{"formula": "K2AuP", "sg": "Cmcm", "xc": "PBE+D3(BJ)", "volume [Å³ per atom]": 27.1, "experimental value": "volume 27.90 Å³/atom (diffraction)"}
{"formula": "intermetallic MoAl5", "sg": "P6_322, no. 182", "case": "under uniaxial strain of -1% in the [0001] direction", "xc": "EAM (force field)", "volume [Å³ per atom]": 17.0, "experimental value": "unstrained MoAl5 (P6322): volume 15.43 Å³/atom (diffraction)"}
{"formula": "ErS", "sg": "Fm-3m", "case": "-1.2% uniaxial strain along [001]", "xc": "PBE", "remark": "not the ground state", "density [g/cm³]": 7.744, "mean distance to the nearest neighbour [Å]": 2.752, "shortest distance from S to its first shell of neighbours [Å]": 2.752, "longest distance from S to its first shell of neighbours [Å]": 2.787, "mean transverse strain [%]": 0.067, "experimental value": "unstrained ErS (Fm-3m): density 8.38 g/cm³"}
{"formula": "PbZnO2 (lead zinc oxide)", "sg": "P4mm, no. 99", "xc": "rev-vdW-DF2", "lattice constant a [Å]": 4.009, "lattice constant c [Å]": 4.073, "density [g/cm³]": 7.726, "mean distance to the nearest neighbour [Å]": 2.118}
{"formula": "fcc Ti", "xc": "PBE", "density of states within about 0.2 eV of the Fermi level [states/eV per atom]": 1.725, "mean Fermi velocity [10⁵ m/s]": 3.371, "shear modulus (Hill average) [GPa]": 37.47, "Young's modulus (Hill average) [GPa]": 100.8, "elastic constant C11 [GPa]": 133.4, "elastic constant C12 [GPa]": 95.30, "experimental value": "Ti (P63/mmc): shear modulus 46 GPa (ultrasonic pulse-echo); Ti (hcp, P63/mmc): Young's modulus 110 GPa"}
{"formula": "ScBN2", "sg": "Pna2_1, no. 33", "xc": "rev-vdW-DF2", "remark": "doubtful: it includes the strain energy of another functional's geometry", "energy of formation [eV per atom]": -1.28}
{"formula": "ScSb3STe5", "sg": "R3m", "xc": "PBE+D3(BJ)", "hole mass (harmonic mean over directions) [m_e]": 0.181}
{"formula": "Sn2HgSeTe2", "sg": "P-3m1, no. 164", "xc": "PBE", "density [g/cm³]": 7.178, "mean distance to the nearest neighbour [Å]": 3.079, "lattice constant a [Å]": 4.419, "lattice constant c [Å]": 10.56, "mean distance from the Hg site to its 6 nearest neighbours [Å]": 3.115}
{"formula": "TiSi3O8", "sg": "C2/m, no. 12", "case": "lattice parameters set to GeSi3O8 values", "xc": "r2SCAN", "hole mass (harmonic mean over directions) [m_e]": 1.407}
{"formula": "intermetallic PdNi6", "sg": "R-3, no. 148", "xc": "MACE-MPA-0 (machine-learned potential)", "shear modulus (Hill average) [GPa]": 83.26, "Young's modulus (Hill average) [GPa]": 219.6, "elastic constant C11 [GPa]": 340.9, "elastic constant C12 [GPa]": 148.0, "elastic constant C13 [GPa]": 120.0, "elastic constant C33 [GPa]": 360.7}
{"formula": "intermetallic TaRuRhCo", "sg": "Pmmm, no. 47", "case": "external pressure of 7.5 GPa", "xc": "r2SCAN+rVV10", "volume [Å³ per atom]": 13.2}
{"formula": "Cr4Nb2Ge5 (chromium niobium germanide)", "sg": "Ibam, no. 72", "xc": "PBE", "lattice constant a [Å]": 7.744, "lattice constant b [Å]": 16.28, "lattice constant c [Å]": 5.038}